{"formula": "MgAl2O4 spinel", "sg": "Fd-3m", "case": "at 4.5 GPa", "xc": "PBEsol", "remark": "without LO-TO splitting", "highest phonon wavenumber at q = 0 (without LO–TO splitting) [1/cm]": 766, "experiment": "MgAl2O4 (cubic spinel, Fd-3m) at ambient pressure: highest zone-centre phonon 768 cm⁻¹ (single crystal, confocal Raman)"}
{"formula": "cubic TiTaCu2", "sg": "Fm-3m, #225", "xc": "PET-MAD-S 1.6 (machine-learned potential)", "atomic volume [Å³/atom]": 14.6}
{"formula": "tetragonal TaNb", "sg": "P4/nmm, #129", "case": "using the TaMo cell parameters", "xc": "WC", "DOS near EF (about ±0.2 eV) [states/eV per atom]": 1.244, "average Fermi velocity [10⁵ m/s]": 5.481}
{"formula": "tetragonal ZnF2", "xc": "PBEsol", "lattice constant a [Å]": 4.719, "length of lattice vector c [Å]": 3.129, "density [g/cm3]": 4.928, "avg. NN distance rNN [Å]": 2.028, "experiment": "a = 4.703, c = 3.133 Å (tetragonal), density 4.95 g/cm³ (tetragonal)"}
{"formula": "trigonal MgHgSe2", "sg": "P3m1, #156", "xc": "PBE", "formation energy [eV/atom]": -0.74}
{"formula": "β-LiAl", "sg": "Fd-3m", "case": "-1% uniaxial strain along [110]", "xc": "LDA", "calculated bandgap energy [eV]": 0.00, "experiment": "unstrained LiAl (NaTl type, Fd-3m): band gap 0 eV (metallic, no gap)"}
{"formula": "2H-AlN", "case": "uniaxial [1-100] strain of +2.4%, laterally clamped", "xc": "MACE-MPA-0+D3(BJ) (machine-learned potential)", "strain energy [meV atom⁻¹]": 6.775, "uniaxial stress (+ tensile, − compressive) [GPa]": 8.571}
{"formula": "tetragonal TaP", "sg": "I41md, #109", "xc": "PBEsol", "lattice constant a [Å]": 3.311, "length of lattice vector c [Å]": 11.29, "density [g/cm3]": 11.38, "avg. NN distance rNN [Å]": 2.510, "experiment": "a = 3.32, c = 11.34 Å (body-centred tetragonal, non-centrosymmetric, single crystal, 300 K, x-ray diffraction), density 11.15 g/cm³ (tetragonal)"}